{"formula": "Ga3N2P", "sg": "P3m1", "case": "Si substituting for Ga (site 3 of 6), 1 in 18", "xc": "DFT (r2SCAN)", "lattice parameter a [Å]": 3.404, "unit cell dimension c [Å]": 16.85, "average distance from the dopant site to its nearest neighbor [Å]": 1.764, "volume change per atom [%]": 0.069}
{"formula": "arsenopyrite iron sulfarsenide", "xc": "DFT (PBE)", "remark": "doubtful", "lattice parameter a [Å]": 5.748, "lattice parameter b [Å]": 5.679, "unit cell dimension c [Å]": 5.770, "mass per unit volume [g cm⁻³]": 6.191, "mean distance to the closest neighbouring atom [Å]": 2.260, "∠(a, c) of the conventional cell [deg]": 112.0, "measured": "a = 5.761, b = 5.684, c = 5.767 Å (single crystal, 298 K, single-crystal X-ray diffraction, on the paper's own axes), density 6.07 g/cm³ (arsenopyrite)"}
{"formula": "orthorhombic Ni₃Co₃P₄", "sg": "Pmm2, no. 25", "xc": "DFT (PBE)", "lattice parameter a [Å]": 3.165, "lattice parameter b [Å]": 6.395, "unit cell dimension c [Å]": 5.838}
{"formula": "LaTiO3", "sg": "I4/mcm", "xc": "DFT (PBE)", "lattice parameter a [Å]": 5.546, "unit cell dimension c [Å]": 8.023, "mass per unit volume [g cm⁻³]": 6.319, "mean distance to the closest neighbouring atom [Å]": 2.110, "mean bond length at the Ti site for 6-fold coordination [Å]": 2.003}
{"formula": "monoclinic PtSnHf₂S₈", "sg": "P2/m, no. 10", "case": "As_S defect (site 1 of 4), 12.5% As substitution", "xc": "PBE+D3(BJ)", "lattice parameter a [Å]": 6.288, "lattice parameter b [Å]": 3.583, "unit cell dimension c [Å]": 10.85, "average distance from the dopant site to its 3 nearest neighbors [Å]": 2.723, "volume change per atom [%]": -2.927}
{"formula": "orthorhombic Ti₂ZrPb₃O₉", "sg": "Pmm2, no. 25", "xc": "DFT (PBEsol)", "lattice parameter a [Å]": 3.958, "lattice parameter b [Å]": 11.77, "unit cell dimension c [Å]": 4.290}
{"formula": "trigonal YLa₃O₆", "sg": "P3m1, no. 156", "case": "F_O defect (site 2 of 6), 16.7% F substitution", "xc": "DFT (PBE)", "lattice parameter a [Å]": 3.841, "unit cell dimension c [Å]": 12.56, "average distance from the dopant site to its 4 nearest neighbors [Å]": 2.460, "volume change per atom [%]": 0.574}
{"formula": "In2AlSb3", "sg": "P3m1", "xc": "DFT (LDA)", "lattice parameter a [Å]": 4.469, "unit cell dimension c [Å]": 10.91, "mass per unit volume [g cm⁻³]": 5.472, "mean distance to the closest neighbouring atom [Å]": 2.705, "shortest interatomic distance d_min [Å]": 2.633}